Computed values

crystal	space group	case	theory	volume [Å³ per atom]	measured
Ir3CuZn4	Cmcm, #63	-	PBEsol	13.2	-
Cd4MgHgSe4Te2	Pmm2, #25	P = 6 GPa	r²SCAN0+SOC	27.3	-
PbCuPt2O6	Cmmm, #65	-	r2SCAN	12.3	-
MnCu2Ga	P4/mmm	-	PET-OMat-S (machine-learned potential)	12.3	-
η-AuSn4	Ccce, #68	uniaxially strained by +3% along [010]	PBEsol	25.1	unstrained AuSn4 (Aea2): volume 24.84 Å³/atom (diffraction)
HgSnBi2	P4/mmm, #123	-	r2SCAN	30.8	-
Cd2Zn3Se3Te2	R3m, #160	P = 1.5 GPa	r2SCAN	26.7	-
Sn3GeTe4	P2/c, #13	-	PBEsol	29.7	-
HfSnMo2O10	P-1, #2	-	r2SCAN	15.9	-
wurtzite ZnPo	-	+1% biaxial strain parallel to (0001)	r2SCAN	32.1	unstrained ZnPo (F-43m): volume 31.39 Å³/atom (diffraction)
MoWN2	P-6m2	at 20 GPa	PET-OMat-S (machine-learned potential)	9.8	-
Zn2AuGaSe4	Amm2, #38	-	MS1	24.2	-
Ta3Hg	Pm-3n, #223	-	vdW-DF-cx	18.0	-
Y3VO6	R3, #146	-	PBEsol	12.9	-
akimotoite (MgSiO3)	R-3, #148	+3% biaxial strain parallel to (11-20)	PET-OMAD-S+D3(BJ) (machine-learned potential)	9.1	unstrained MgSiO3 (R-3): volume 8.75 Å³/atom (diffraction)
MgHfPtZn	P42/mmc	+3.6% biaxial strain in the (001) plane	PET-OMAD-S (machine-learned potential)	17.1	-